DFT results

Calculations on WTaCu₂ in P6̄m2 with HSE yield a calculated band gap of 0.00 eV.
Calculations on AgZn2AlTe4 in I-42m with HSE yield a calculated band gap of 1.98 eV.
With HSE, we obtain for H-LaBO3 in P21/m a calculated band gap of 6.33 eV.
With DD-RSH-CAM, we obtain for HgInF₅ in Cmcm a calculated band gap of 7.13 eV.
Calculations on ordered SnCdSe₀.₅Te₁.₅ in Pm with HSE yield a calculated band gap of 0.98 eV.
With GW (G0W0 from HSE06), we obtain for K₂CdZrO₄ in I4̄ (at the lattice parameters of K₂CdTiO₄) a calculated band gap of 4.98 eV.
Calculations on ordered Mg₀.₂₅Cd₀.₇₅O in P4̄3m with DD-r²SCANH yield a calculated band gap of 2.43 eV.
Calculations on Al₂CTe in I4̄2d with evGW0@r²SCAN yield a calculated band gap of 1.46 eV.
With GGA-PBEsol, we obtain for chalcopyrite BeSiN2 in I-42d (-1% biaxial strain in the (110) plane) a calculated band gap of 3.32 eV.
With DFT-LDA, we obtain for PtSSe in Pmn21 a calculated band gap of 0.37 eV.
Calculations on RuAl in P2/m (at the lattice parameters of AgAl) with GGA-PBEsol yield a calculated band gap of 0.00 eV. In experiments on unstrained RuAl (Pm-3m), the band gap is 0 eV (metallic, no gap).
With rVV10, we obtain for InAlS₃ in Cmc2₁ a calculated band gap of 1.56 eV.
With r²SCAN, we obtain for Y2NiCu in Amm2 a calculated band gap of 0.00 eV.
Calculations on SrPt₂B₂C in I4/mmm with HSE yield a calculated band gap of 0.00 eV.
Calculations on perovskite KZnF₃ in Pm3̄m (10 GPa) with HSE yield a calculated band gap of 6.63 eV.
Calculations on AlB₂N₃ in Cm (8 GPa) with DD-r²SCANH yield a calculated band gap of 4.70 eV.
With GW (G0W0 from r²SCAN), we obtain for NaHClF in Pmn21 a calculated band gap of 8.58 eV.
Calculations on MgSc₂Pd₃ in P4/mmm (10 GPa) with MS-PBEl yield a calculated band gap of 0.00 eV.
Calculations on GaPSSe₃ in P1 with GGA-PBEsol yield a calculated band gap of 1.32 eV.
With PBE0, we obtain for Cu2ZnSiSSe3 in Cm (-0.8% biaxial strain in the (001) plane) a calculated band gap of 2.51 eV.
Calculations on V₃O₄ in I4/mmm with HSE (remark: doubtful) yield a calculated band gap of 0.00 eV.
With GGA-PBEsol, we obtain for SrBaTi2N4 in P4mm a calculated band gap of 0.64 eV.
Calculations on delafossite CuGaO₂ in R3̄m (+1% isotropic strain within the (101̄0) plane) with GW (G0W0 from PBEsol) yield a calculated band gap of 2.00 eV. Experiment gives unstrained CuGaO2 (R-3m) a band gap of 2.55 eV (powder, optical absorption).
With HSE03, we obtain for ScNi₄Pb in Cmmm a calculated band gap of 0.00 eV.